Task: estimate the GGA-PBEsol result for Zr2AlC [R3m] (remark: without LO-TO splitting).
Answer: top optical phonon 587 cm⁻¹

Q: What does optPBE-vdW give for BiSbSSe$_2$ [P3m1, trigonal] (on the lattice of InSbSSe2) (remark: without LO-TO splitting)?
A: The top optical phonon is 226 cm⁻¹.

Q: What does PET-MAD-S 1.6 (machine-learned potential) give for Bi$_2$Ga$_3$CuTe$_2$ [P$\bar{4}$m2, tetragonal] (remark: without LO-TO splitting)?
A: The top optical phonon is 212 cm⁻¹.

Q: What does HSE give for TaAl$_2$C$_3$ [P$\bar{3}$m1, trigonal] (+2% biaxial strain in the (10-10) plane) (remark: without LO-TO splitting)?
A: The top optical phonon is 696 cm⁻¹.

Q: What does GGA-PBEsol give for GaInPSb [R3m, rhombohedral] (+2.4% uniaxial strain along [0001]) (remark: without LO-TO splitting)?
A: The top optical phonon is 309 cm⁻¹.

Experimentally, MgSiO3 (R-3) has a highest zone-centre phonon of 802 cm⁻¹ (powder, 293 K, Raman spectroscopy).
Q: What does PET-MAD-S 1.6 (machine-learned potential) give for MgSiO3 [C2/m] (remark: without LO-TO splitting)?
A: The top optical phonon is 1030 cm⁻¹.

Q: What does r²SCAN give for KSrI3 [Cmcm] (at 4 GPa) (remark: without LO-TO splitting)?
A: The top optical phonon is 173 cm⁻¹.

Q: What does DFT-LDA give for Hf$_2$N$_2$Se [P6$_3$/mmc, hexagonal] (remark: without LO-TO splitting)?
A: The top optical phonon is 637 cm⁻¹.

Task: estimate the r²SCAN result for Ag2H6P2IBr [Pm] (remark: without LO-TO splitting).
Answer: top optical phonon 2458 cm⁻¹

Q: What does PET-MAD-S 1.6 (machine-learned potential) give for Ca$_4$GeS$_5$ [I4, tetragonal] (remark: without LO-TO splitting)?
A: The top optical phonon is 254 cm⁻¹.

Task: estimate the GGA-PBEsol result for TaVSi4 [Cm] (remark: without LO-TO splitting).
Answer: top optical phonon 412 cm⁻¹

Task: estimate the HSE result for V3Fe [Pm-3n] (-1.5% biaxial strain in the (001) plane) (remark: without LO-TO splitting).
Answer: top optical phonon 384 cm⁻¹